Computed values

compound  symmetry  system  functional  result  experimental value
Ta4CuAgAl6  C2/m  -  MACE-MPA-0 (machine-learned potential)  average volume per atom 15.8 Å^3/atom  -
D03 Fe3Si  -  -1.2% uniaxial strain parallel to [110]  r2SCAN+rVV10  DOS within ~0.2 eV of EF 0.716 states/eV per atom; Fermi velocity averaged over the Fermi surface 4.080 10⁵ m/s; spin polarisation near the Fermi level -41.84 %; maximum site-projected spin moment 2.653 μB; elastic strain energy 0.380 meV atom⁻¹; uniaxial stress (tension positive) -1.086 GPa  unstrained Fe3Si (DO3 ordered, Fm-3m): ordered moment = 1.35 μB (for Fe, polarized neutron diffraction)